DFT results

Experiment gives TeO2 (P41212) a cohesive energy of 241.8 kcal/mol. Experiment gives TeO2 (phase not stated) a density of 5.91 g/cm³ (one of two forms listed, form not named). r2SCAN+rVV10 predicts that tellurium(IV) oxide (TeO<sub>2</sub>) (space group Ia-3, no. 206) has a density of 5.78 g/cm³ and an energy of cohesion of 3.78 eV/atom.

r²SCAN predicts that bismuth orthoborate (BiBO<sub>3</sub>) (space group P2<sub>1</sub>2<sub>1</sub>2<sub>1</sub>, no. 19) has a modulus of elasticity in shear of 29 GPa and a Young modulus of 75 GPa.

r²SCAN predicts that the (013) surface of Y3Sc7O14 (space group Amm2) has a surface energy of 1.25 J/m2.

r²SCAN predicts that Ni<sub>2</sub>ZnGa (space group Fm-3m, no. 225) has a formation energy per atom of -0.33 eV/atom.

Experiment gives CrNbO4 (alloy, P42/mnm) a band gap of 2.39 eV (UV-vis diffuse reflectance). HSE gives chromium orthoniobate (CrNbO<sub>4</sub>) (space group P-42<sub>1</sub>m, no. 113) a computed E<sub>g</sub> of 3.63 eV.

In experiments on the (10-14) surface of CaCO3 (R-3c), the surface energy is 0.23 J/m² (calcite, single crystal, (10-14) face, cleavage). r²SCAN gives the (10-14) face of calcite calcium carbonate a surface energy of 0.53 J/m2.

r2SCAN+rVV10 gives the (120) surface of Sr4GeTe2 (space group Pbam) (remark: may be polar) a surface energy of 0.64 J/m2.

r²SCAN gives a neutral O vacancy in CsNbTeO<sub>6</sub> (space group Imma, no. 74) (oxygen-rich environment) a ΔE<sub>f</sub> of 2.40 eV.

r²SCAN gives the (210) face of FeSi-type PtGa a vacuum work function of 4.85 eV.

r2SCAN+rVV10 predicts that Ag2HgGeTe4 (space group I-42m) (remark: with most of the surface rearranged) has an area-averaged γ of the equilibrium crystal shape (ECS) of 0.36 J/m2, a proportion of the equilibrium particle surface occupied by the dominant facet type of 36 %, a Wulff shape flatness of 1.07, an equilibrium crystal shape (ECS) elongation of 1, a Wulff shape sphericity Ψ of 0.95 and an E<sub>form</sub> (5 nm NP) of 0.007 eV/atom.

r2SCAN+rVV10 gives MoGaAl (space group Cmcm) a modulus of elasticity in shear of 105 GPa and a Young modulus of 260 GPa.

GGA-PBEsol gives palladium (Pd) (space group P-62m, no. 189) a formation energy per atom of 0.05 eV/atom.

r²SCAN gives CuZn<sub>14</sub>Al<sub>9</sub>V<sub>8</sub>N<sub>32</sub> (space group P1, no. 1) a formation energy per atom of -0.88 eV/atom.

r²SCAN gives CsMg2RhSb3O11(OH) (space group P-1) (remark: with most of the surface rearranged) an area-averaged γ of the equilibrium crystal shape (ECS) of 0.88 J/m2, a proportion of the equilibrium particle surface occupied by the dominant facet type of 30 %, a Wulff shape flatness of 1.03, an equilibrium crystal shape (ECS) elongation of 1.9, a Wulff shape sphericity Ψ of 0.85 and an E<sub>form</sub> (5 nm NP) of -1.708 eV/atom.

r²SCAN predicts that the (10-11) surface of SrLa3Al2Ir2O12 (space group R-3) has a surface energy of 1.60 J/m2.

r2SCAN+rVV10 gives YSn2O3Cl (space group P4/nmm) a formation energy per atom of -2.30 eV/atom.